{"compound": "CsGaF4", "space_group": "P4/mmm", "method": "MS2", "computed min. direct gap [eV]": 6.169}
{"compound": "Na4Be4AsP3", "space_group": "I4mm", "system": "under 9 GPa", "method": "evGW@r²SCAN", "computed min. direct gap [eV]": 2.734}
{"compound": "In3GaP3As", "space_group": "Cm", "system": "+1.2% biaxial strain in the (001) plane", "method": "r²SCAN", "computed min. direct gap [eV]": 0.671}
{"compound": "FrSr2F5", "space_group": "I4/mmm", "method": "HSE06", "computed min. direct gap [eV]": 7.619}
{"compound": "Y3Si2N3O4", "space_group": "I-4m2", "method": "PBEsol", "computed min. direct gap [eV]": 2.401}
{"compound": "InGa2Al3Sb6", "space_group": "P3m1", "system": "biaxially strained by +2% in the (11-20) plane", "method": "r²SCAN50", "computed min. direct gap [eV]": 2.541}
{"compound": "digallium pentatelluride (Ga2Te5)", "space_group": "I4/m", "system": "biaxially strained by -1.2% in the (001) plane", "method": "WC", "computed min. direct gap [eV]": 0.612, "lab value": "Ga2Te5 (I4/m): smallest direct gap 1.36 eV (film, optical absorption corrected for scattering)"}
{"compound": "K2ZnO2", "space_group": "Ibam", "method": "DD-RSH-CAM", "computed min. direct gap [eV]": 5.756}
{"compound": "stannic oxide (SnO2)", "space_group": "Ama2", "method": "SOGGA", "computed min. direct gap [eV]": 2.347, "lab value": "SnO2 (rutile, P42/mnm): band gap 3.8 eV (powder, UV-vis-NIR diffuse reflectance)"}
{"compound": "B5P3AsSb", "space_group": "R3m", "method": "HSE06", "computed min. direct gap [eV]": 2.313}
{"compound": "lead niobate (PbNb2O6)", "space_group": "C2/m", "system": "biaxially strained by -1.5% in the (001) plane", "method": "TM", "computed min. direct gap [eV]": 3.115}
{"compound": "Y2In2AlN5", "space_group": "R-3m", "system": "+4.5% shear strain between [0001] and [11-20]", "method": "HISS", "computed min. direct gap [eV]": 3.318}
{"compound": "Mg2Hg4Se3S3", "space_group": "P1", "method": "HSE06", "computed min. direct gap [eV]": 1.341, "hole effective mass (harmonic mean over directions) [m₀]": 0.341}
{"compound": "YTlGeI6", "space_group": "P312", "method": "HSE06", "computed min. direct gap [eV]": 3.590}
{"compound": "hexagonal Li3P", "space_group": "P63/mmc", "system": "at 9 GPa", "method": "GW (G0W0 from PBEsol)", "computed min. direct gap [eV]": 2.830}
{"compound": "Mg2Cd2BeSe5", "space_group": "Imm2", "method": "HSE06", "computed min. direct gap [eV]": 2.432, "hole effective mass (harmonic mean over directions) [m₀]": 0.649, "Hill shear modulus [GPa]": 20.43, "modulus of elasticity (Hill average) [GPa]": 54.26, "Poisson's ratio from the Hill-averaged bulk and shear moduli": 0.328, "longitudinal sound velocity v_l (polycrystalline) [km/s]": 4.233}
{"compound": "CsAg2Cl3", "space_group": "Immm", "method": "PBEsol", "computed min. direct gap [eV]": 2.089}
{"compound": "B4N2PAs", "space_group": "P3m1", "system": "under 12 GPa", "method": "HISS", "remark": "doubtful", "computed min. direct gap [eV]": 1.350}
{"compound": "cuprous nitride (Cu3N)", "space_group": "Pm-3m", "method": "PBEsol+U", "computed min. direct gap [eV]": 1.027, "lab value": "Cu3N (Pm-3m): smallest direct gap 2.22 eV (film, deposited at N2 flow ratio 0.7, 5.0 Pa, Tauc plot)"}
{"compound": "LuAlCO", "space_group": "R-3m", "system": "on the lattice of ScAlCO", "method": "RS-DDH", "computed min. direct gap [eV]": 2.046}
{"compound": "antimony(III) fluoride (SbF3)", "space_group": "Ama2", "system": "under 2 GPa", "method": "DD-RSH-CAM", "computed min. direct gap [eV]": 7.873}
{"compound": "CsRbHOCl", "space_group": "P1", "system": "biaxially strained by +1.5% in the (001) plane", "method": "HISS", "computed min. direct gap [eV]": 5.567, "E(ε) − E(0) [meV per atom]": 1.383, "average in-plane stress (σ_xx + σ_yy)/2 (tensile > 0) [GPa]": 0.512}
{"compound": "Sc2InAlN4", "space_group": "R-3m", "system": "+1.5% biaxial strain in the (0001) plane", "method": "PBEsol", "computed min. direct gap [eV]": 2.144}
{"compound": "BaSrAsI", "space_group": "R3m", "system": "biaxially strained by -0.8% in the (11-20) plane", "method": "PBEsol", "computed min. direct gap [eV]": 1.216}
{"compound": "rhombohedral Sb2Te3", "space_group": "R-3m", "system": "+2.4% shear strain between [1-100] and [11-20]", "method": "HISS+SOC", "remark": "doubtful: the gap is so narrow that the bands may be crossed or inverted", "computed min. direct gap [eV]": 0.018}
{"compound": "CdBiO2Cl", "space_group": "P21/m", "method": "HSE06", "computed min. direct gap [eV]": 4.283}
{"compound": "Zn6S5Se", "space_group": "C222", "method": "M06-HF", "computed min. direct gap [eV]": 8.213}
{"compound": "InGa2AlP4", "space_group": "R3m", "system": "using the InGa2AlAs4 cell parameters", "method": "HSE06", "computed min. direct gap [eV]": 1.327}
{"compound": "ditin trioxide (Sn2O3)", "space_group": "P2_1/c", "method": "r²SCAN+D3(BJ)", "computed min. direct gap [eV]": 1.774}
{"compound": "Li2CS3", "space_group": "P2_1/m", "method": "HISS", "computed min. direct gap [eV]": 2.993}
{"compound": "Cd5MgS4Se2", "space_group": "P-3m1", "method": "HISS", "computed min. direct gap [eV]": 1.454}
{"compound": "Be3Zn3S5Se", "space_group": "P3m1", "system": "biaxially strained by +1% in the (0001) plane", "method": "HSE06", "computed min. direct gap [eV]": 3.422}